DFT results

According to HSE, YScInN3 (P3m1) (-2% (0001) biaxial strain) has a computed lowest direct bandgap of 2.962 eV. According to GGA-PBEsol, MgZn3SeSTe2 (Pm) (remark: without LO-TO splitting) has a highest-frequency Γ mode without LO–TO splitting of 329 cm-1. At the rev-vdW-DF2 level, ZrCuGe2 (P4/nmm) shows a heat of formation of -0.48 eV per atom. According to vdW-DF3-opt1, Ba2MgCd3Ge4 (C222) (remark: doubtful) has a density of states within about 0.2 eV of the Fermi energy of 0.389 states/eV per atom. At the HSE level, NaIn3P2Te2 (P-4m2) (-3% (001) biaxial strain, out-of-plane dimension fixed) shows a computed energy gap of 1.26 eV. According to r²SCAN, Rh3Ru (Pm-3m) has a lowest ω_opt(Γ) (< 0 if imaginary) of 173.2 cm-1. According to PBEsol+DMFT, Mn2CoGe (F-43m) (+1.5% axial strain in the [001] direction) has a largest long-lived d-shell local moment in the paramagnetic state of 3.320 Bohr magnetons and a maximum instantaneous local moment of a d shell of 3.525 Bohr magnetons. According to GGA-PBEsol, MgHgS2 (Pmc21) has a conduction-band effective mass of 0.16 m_e. According to r²SCAN, wurtzite magnesium selenide has a relative energy E_rel vs. the NiAs-type polymorph of -25.89 meV per atom. According to HSE, IrRhZnGa (F-43m) (+3% (110) biaxial strain, out-of-plane dimension fixed) has a density of states within about 0.2 eV of the Fermi energy of 0.209 states/eV per atom, an avg. Fermi velocity vF of 10.95 10⁵ m/s, an energy relative to the unstrained structure of 35.79 meV per atom and a half-trace of the in-plane stress tensor (compression negative) of 13.04 GPa. At the GGA-PBEsol level, TiNbCu2 (P4/mmm) shows a Debye temperature derived from elastic moduli of 365.1 K. At the WC level, Co2NiFe3 (C2/m) shows a density of states within about 0.4 eV of the Fermi energy of 0.988 states/eV per atom, a spin polarization near EF of -46.91 % and a maximum site-projected spin moment of 2.671 Bohr magnetons. According to HSE, Cs4ZnP2 (R-3m) has a computed energy gap of 1.49 eV. According to AM05, ZrPdAl (Imma) (remark: doubtful: a missing or small moment may come from starting with too little spin, or none) has a density of states within about 0.4 eV of the Fermi energy of 0.976 states/eV per atom. At the GGA-PBEsol level, K5AuO2Te (P4/mmm) shows a second-order elastic constant C13 of 14.79 GPa, a second-order elastic constant C33 of 59.73 GPa, a second-order elastic constant C44 of 7.89 GPa, a Poisson's ratio νH in the Hill approximation of 0.294, a speed of sound (longitudinal, polycrystalline) of 3.409 km/s and a shear sound speed (polycrystalline) of 1.841 km/s. According to GFN1-xTB (tight binding), Ag2HgBr2I2 (P1) has a volume of 35.3 Å³/atom. According to r²SCAN, Zn3In2O6 (R3m) has a heat of formation of -1.65 eV per atom. At the GGA-PBEsol level, Heusler TiCo2Al (Fm-3m) (+2% axial strain in the [110] direction) shows a density of states within about 0.2 eV of the Fermi energy of 0.497 states/eV per atom, an avg. Fermi velocity vF of 2.905 10⁵ m/s, a spin polarization near EF of 57.49 %, a maximum site-projected spin moment of 0.577 Bohr magnetons, an energy relative to the unstrained structure of 4.018 meV per atom and a uniaxial stress (+ tensile, − compressive) of 5.435 GPa. Measurements on unstrained TiCo2Al (Fm-3m) find an ordered moment of 0.35 μB (for Co). According to GGA-PBEsol, Cu3CdZn2O6 (P3m1) (remark: doubtful) has a total magnetic moment per atom of 0.05 μB per atom. According to vdW-DF3-opt2, Hf2AlSi2 (Immm) (remark: doubtful: it includes the strain energy of another functional's geometry) has a heat of formation of -0.62 eV per atom. At the CHGNet 0.3.0 (machine-learned potential) level, YTe (yttrium monotelluride) (P4/nmm) (remark: doubtful) shows a volume of 29.3 Å³/atom. In experiments on YTe (Fm-3m), the volume is 28.30 Å³/atom (diffraction). According to vdW-DF-C09, YPtAl (P-62m) has a volume of 19.4 Å³/atom. At the GGA-PBEsol level, Mg2YSi2 (P4/mmm) (+1.6% (001) biaxial strain) (remark: without LO-TO splitting) shows a highest-frequency Γ mode without LO–TO splitting of 479 cm-1. At the PET-OMat-S+D3(BJ) (machine-learned potential) level, ordered GaTe0.5S0.5 (P-3m1) (under +4.5% shear between [1-100] and [0001]) (remark: without LO-TO splitting) shows a highest-frequency Γ mode without LO–TO splitting of 302 cm-1.